Task: estimate the GGA-PBEsol result for Cr3Fe2Pt (space group P3m1).
Answer: DOS near EF (about ±0.2 eV) 1.219 states/eV per atom, near-EF spin polarization -0.79 % and maximum spin magnetic moment on a single atom 0.257 μ_B

Task: estimate the HSE result for NaCuCdS2 (space group P3m1) (at 6 GPa).
Answer: calculated minimum vertical band gap 1.532 eV

Q: What does GGA-PBEsol give for MgLu2HfO6 (space group R3)?
A: The optical transition energy (median) is 9.040 eV.

Task: estimate the DFT-LDA result for tetragonal Co3Pd5 (space group P4/mmm).
Answer: V/N 13 A^3/atom

Q: What does PBEsol+DMFT give for hexagonal MnNi6Zn (space group P-6m2) (-3.6% [1-100] uniaxial strain, lateral dimensions fixed)?
A: The largest local d moment surviving at long times in the paramagnet is 3.328 μ_B and the max. instantaneous d moment is 3.533 μ_B.

Q: What does HSE give for hexagonal LaYO3 (lanthanum yttrium oxide) (space group P-6m2) (under biaxial strain of +1.6% in the (0001) plane, other dimensions fixed)?
A: The calculated bandgap is 3.2 eV.

Q: What does RPA@r2SCAN give for SrLaGaO4 (space group I4mm)?
A: The formation energy is -3.0 eV/atom.

Q: What does PET-OMAD-S (machine-learned potential) give for rhombohedral CoPdSe3 (space group R3c)?
A: The Hill shear modulus is 36.38 GPa, the Hill-averaged Young's modulus is 98.51 GPa, the C11 is 176.3 GPa, the C12 is 94.50 GPa, the C13 is 94.10 GPa and the C33 is 119.0 GPa.

Q: What does r²SCAN give for monoclinic In4AlN3As2 (space group Cm)?
A: The V/N is 18 A^3/atom.

Q: What does LAK give for NiAl (space group R-3m)?
A: The V/N is 13 A^3/atom.
When NiAl (Pm-3m) is measured, the volume is 11.96 Å³/atom (diffraction).

Task: estimate the HSE06+BSE result for triclinic Bi2SO5 (space group P1) (at 7.5 GPa).
Answer: binding energy of the lowest zero-momentum exciton 0.351 eV, excitation energy of the lowest-lying bright excitonic state 3.741 eV and refractive index n at 589 nm with electron-hole interaction 2.485

Task: estimate the GGA-PBEsol result for K4ZnAsP (space group R3m).
Answer: formation energy -0.4 eV/atom

Task: estimate the PBEsol+DMFT result for monoclinic Co3Pt3Cu (space group Cm) (+2.25% shear deformation between [001] and [010]).
Answer: largest local d moment surviving at long times in the paramagnet 1.351 μ_B, max. instantaneous d moment 1.799 μ_B and mass enhancement m*/m 2.962

Q: What does OFR2 give for hexagonal Cu6In2BiSb (space group P-6m2)?
A: The reflectivity at 589 nm is 72.46 %, the real refractive index (589 nm) is 1.992, the extinction coefficient at 589 nm is 4.470, the real refractive index (193 nm) is 0.768 and the extinction coefficient at 193 nm is 2.013.

Task: estimate the GGA-PBEsol result for Lu3RhO (space group R-3c).
Answer: DOS near EF (about ±0.2 eV) 0.862 states/eV per atom

Q: What does r²SCAN give for zincblende beryllium sulphide ((001)-plane biaxial strain: -1%)?
A: The direction-averaged hole mass mh (harmonic mean) is 0.482 m₀, the strain energy per atom is 1.710 meV atom⁻¹ and the average in-plane stress (tensile positive) is -1.837 GPa.

Task: estimate the HSE result for Heusler MnCo2Ge (under biaxial strain of +3% in the (001) plane, other dimensions fixed).
Answer: magnetic moment 1.6 Bohr magnetons per atom
In experiments on unstrained MnCo2Ge (L21, Fm-3m), the saturation moment per atom is 1.28 μB (spontaneous magnetisation at 4.2 or 5 K).

Task: estimate the rVV10 result for rhombohedral WSSe (space group R3m).
Answer: Hill shear modulus 35.15 GPa, Hill-averaged Young's modulus 87.01 GPa, C11 200.3 GPa, C12 45.19 GPa and C13 16.03 GPa

Task: estimate the HSE result for rhombohedral Pb2S3 (space group R-3).
Answer: calculated bandgap 0.7 eV

Task: estimate the r²SCAN result for tetragonal Rb2UO4 (rubidium uranate) (space group I4/mmm) (remark: without LO-TO splitting).
Answer: ω_max(Γ) 675 cm⁻¹

Task: estimate the HLE17 result for thortveitite (scandium disilicate) (space group C2/m) (at 2.5 GPa).
Answer: calculated bandgap 4.6 eV

Q: What does HSE give for monoclinic Sc2Zr2Se3S3 (space group Pm)?
A: The V/N is 23 A^3/atom.

Task: estimate the r2SCAN+rVV10 result for tetragonal CsKTl2Se4 (space group I422) (ordered I422 structure with 33% unlike-atom pairs) (remark: doubtful: it includes the strain energy of another functional's geometry).
Answer: configurational energy relative to the ordered I422 structure containing 100% unlike pairs -6.147 meV atom⁻¹

Q: What does GGA-PBEsol give for tetragonal Mg2PbZn2Te5 (space group I-4m2) (in the Mg2CdZn2Te5 lattice) (remark: doubtful)?
A: The effective mass of electrons is 0.31 m₀.